Calculated properties

* Fe5Pt6Ni in Cmmm, neutral V_Fe defect (site 1 of 3), 36-atom host supercell, chemical potentials taken from the elemental phases: HSE06 hybrid DFT (remark: doubtful: it includes the strain energy of another functional's geometry) energy of formation 1.81 eV
* Sr2Au in Pnnm, (001) surface, 6.7 Å film: DFT (PBEsol) electronic DOS in a window of about ±0.2 eV centered on the Fermi energy 0.738 states/eV per atom
* LaSc3Al8 in Cm, Hf_Sc defect (next to 12 Al, 3 La and 1 Sc), site fraction 1/9: TM (remark: doubtful: it includes the strain energy of another functional's geometry) substitutional energy 0.40 eV
* n = 3 Ruddlesden–Popper Sr4Ti3O10: BLYP calculated widest band gap in the vicinity of the Fermi level 1.879 eV, calculated HOMO-LUMO gap 1.879 eV; vs measured: Sr4Ti3O10 (I4/mmm): band gap = 3.39 eV (film, 49.3 nm, in the basal plane, ellipsometry and reflectivity)